Within DFT (r2SCAN), F6MgTi in #12 is found to have a calculated band gap of 5.2 eV.
BeCu2SiTe4 in #82 was studied in DFT-PBEsol, where its atomic volume equals 24 Å³ per atom.
As measured, Ga3AlN4 (alloy, P63mc) has a band gap of 3.95 eV (film, 106 nm, 300 K, spectroscopic ellipsometry). Ga3AlN4 in I-42m was studied in B1WC, where its calculated minimum vertical band gap equals 3.508 eV.
Within rVV10, Se in #67 (remark: doubtful: it relaxed to a cell whose proportions differ from the given one's by over 8%) is found to have a minimum optical phonon frequency ω_min at the Γ point (imaginary modes negative) of 47.58 cm-1.